Simulation summary

K2NiF4-type CrO4Sr2 (double counting: following, bands: pbesol, kelvin: 600) was studied in PBEsol+DMFT at 600 K, paramagnetic, where its DMFT gap in the paramagnetic phase equals 0.0 eV, its largest persistent on-site moment along one axis in the paramagnetic DMFT solution equals 1.89 μ_B and its largest single-axis instantaneous local moment from dynamical mean-field theory equals 2.30 μ_B. As measured, CrO4Sr2 (I4/mmm) has a band gap of 0.3 eV (film, in-plane optical conductivity).
Within r²SCAN+rVV10, Co2PtS3 (space group P-4m2, tetragonal) is found to have a mean atomic volume of 18 Å3/atom.
Al4CuMnTi2 (space group P4/mmm, tetragonal) was studied in PBEsol, where its G-modulus equals 72 GPa and its modulus of elasticity in tension equals 179 GPa.
In2Te5V2 (space group R-3m, rhombohedral) was studied in r²SCAN+rVV10, where its magnetic moment equals 0.0 Bohr magnetons per atom.
Within r²SCAN+U, CoCrO5Zr (space group P-1, triclinic) is found to have a magnetic moment of 0.2 Bohr magnetons per atom.
Within r²SCAN+rVV10, AuBi4NiSn2 (space group Pmn21, orthorhombic) is found to have a formation enthalpy of 0.0 eV per atom.
magnesium metagermanate (space group C2/m, monoclinic) was studied in r²SCAN, where its density equals 4.74 g/cc, its decomposition energy (negative if stable) equals 91 meV/atom and its E_coh per atom equals 5.08 eV per atom. Experimentally, MgGeO3 (ilmenite, R-3) has a density of 4.97 g/cm³.
Br7CdLi7Mn6Se7 (space group P3, trigonal) was studied in r²SCAN+U+rVV10, where its density equals 3.71 g/cc and its decomposition energy (negative if stable) equals 66 meV/atom.
Within r²SCAN+U+rVV10, Fe2(SO4)2(OH)2·7H2O (space group P1, triclinic) is found to have a formation enthalpy of -1.3 eV per atom.
Within r²SCAN+U, CsFeMoO5 (space group Pnma) is found to have a formation enthalpy of -2.0 eV per atom.
Within r²SCAN, Ag2MgW (space group Pmma, orthorhombic) is found to have a magnetic moment of 0.0 Bohr magnetons per atom.
Co5Pd3 (space group R-3m, rhombohedral) was studied in r²SCAN (remark: the magnetic order is undecided), where its maximum local magnetic moment equals 2.10 μ_B, its saturation magnetization equals 1.20 T, its absolute spin polarisation at the Fermi level equals 59 % and its energy change from FM to the most stable non-FM ordering equals 4 meV per magnetic atom.
Within r²SCAN, C2Ca2GaN5 (space group P21, monoclinic) is found to have a formation enthalpy of -0.8 eV per atom.
Within r²SCAN, Cr2CuV (space group Cmme, orthorhombic) is found to have a maximum local magnetic moment of 2.38 μ_B, a saturation magnetization of 0.00 T, an absolute spin polarisation at the Fermi level of 0.00 % and an energy change from FM to the most stable non-FM ordering of -137 meV per magnetic atom.
Bi2MnSnS6 (space group P21/c) was studied in r²SCAN+rVV10, where its maximum local magnetic moment equals 4.27 μ_B, its saturation magnetization equals 0.00 T and its energy change from FM to the most stable non-FM ordering equals -9 meV per magnetic atom.
BeN2P (space group C2/m, monoclinic) was studied in r²SCAN, where its G-modulus equals 120 GPa and its modulus of elasticity in tension equals 297 GPa.
ZrCo5 (space group F-43m) was studied in PBEsol, where its maximum local magnetic moment equals 1.70 μ_B, its saturation magnetization equals 1.05 T, its absolute spin polarisation at the Fermi level equals 68 % and its energy change from FM to the most stable non-FM ordering equals 79 meV per magnetic atom.
LuSAG (Al3Lu3O12Sc2) was studied in HSE06, where its computed band gap Eg equals 6.4 eV.
Li2Co2NiRh3 (space group P-6m2) was studied in PBEsol, where its formation enthalpy equals 0.0 eV per atom.
P2S7 (space group P21/c, monoclinic) was studied in r²SCAN+rVV10, where its G-modulus equals 7 GPa and its modulus of elasticity in tension equals 17 GPa.
CFe2Ti2 (space group Fd-3m, cubic) was studied in r²SCAN, where its formation enthalpy equals -0.4 eV per atom.
the (0001) I3NaSr surface (space group R-3, rhombohedral) was studied in r²SCAN, where its surface energy σ equals 0.1 J/m^2.
B3Cr5 (space group I4/mcm, tetragonal) was studied in r²SCAN, where its G-modulus equals 216 GPa and its modulus of elasticity in tension equals 527 GPa.
TiMnCo4Ge2 (space group P4/mmm) was studied in r²SCAN, where its formation enthalpy equals -0.4 eV per atom.